## zinc metastannate (ZnSnO3) (space group I4/mcm, #140)
r2SCAN meta-GGA results
ΔH_f: -1.42 eV atom⁻¹

## Re2S2Se4W (space group Cm, #8)
r2SCAN+D3(BJ) results
remark: doubtful: the gap is so narrow that the bands may be inverted
conduction-band effective mass: 0.88 m_0

## Al5AsGaP5 (space group P3m1, #156), -3.6% isotropic strain within the (0001) plane
PET-OMAD-S (machine-learned potential) results
energy relative to the unstrained structure: 30.39 meV atom⁻¹
average of the two in-plane principal stresses (tension taken as positive): -6.779 GPa

## Ag6AsPS6 (space group R3, #146)
DFT (PBEsol) results
atomic volume: 20.3 Å³/atom

## Cu3Ni2Pd4Sn3 (space group P3m1, #156), P = 6 GPa
r2SCAN meta-GGA results
volumetric strain: -3.458 %

## cerium fluorosulfide (CeSF) (space group P4/nmm, #129), +0.75% isotropic strain within the (001) plane
DFT (PBEsol) results
net magnetic moment μ: 0.31 Bohr magnetons per atom

## C26H12Br4GaS14 (space group P2_1/m, #11), +1.6% isotropic strain within the (001) plane
HSE06+D3(BJ) results
atomic volume: 15.9 Å³/atom
experimental value: unstrained C26H12Br4GaS14 (P21/m): volume = 16.26 Å³/atom (298 K, diffraction)

## α-NbPt3, +1% isotropic strain within the (100) plane
TM results
N(E) within ~0.2 eV of E_F: 0.605 states/eV per atom

## AlGaInSb3 (space group Cm, #8), uniaxial [001] strain of +1.5%
evGW0@r2SCAN results
calculated band gap: 1.12 eV

## Rb3SbTe4 (space group I-43m, #217)
DSH results
calculated min. direct gap: 2.021 eV

## Co4GaMn3 (space group P4/mmm, #123)
MACE-MPA-0 (machine-learned potential) results
Voigt–Reuss–Hill shear modulus: 100.5 GPa
VRH-averaged elastic modulus E: 254.2 GPa
elastic tensor component C11: 343.9 GPa
elastic tensor component C12: 50.04 GPa
elastic tensor component C13: 142.3 GPa
elastic tensor component C33: 259.5 GPa

## NbO4Rb3 (space group I-42m, #121), +3% isotropic strain within the (100) plane
SCAN+rVV10 results
calculated min. direct gap: 3.514 eV

## LiHg2AlSe4 (space group I-4)
HSE06 hybrid DFT results
calculated min. direct gap: 1.858 eV
reciprocal of the direction-averaged inverse hole effective mass: 0.402 m_0

## Sc3Ag2 (space group I4/mmm)
DFT (PBEsol) results
atomic volume: 20.4 Å³/atom

## NbPt2Al5 (space group I4/mmm)
HSE06 hybrid DFT results
compression modulus: 143 GPa

## MnN2Pd (space group I-42d, #122)
v2-sregTM results
remark: doubtful: the cell's symmetry or starting geometry may have kept it from a lower structure
N(E) within ~0.2 eV of E_F: 0.801 states/eV per atom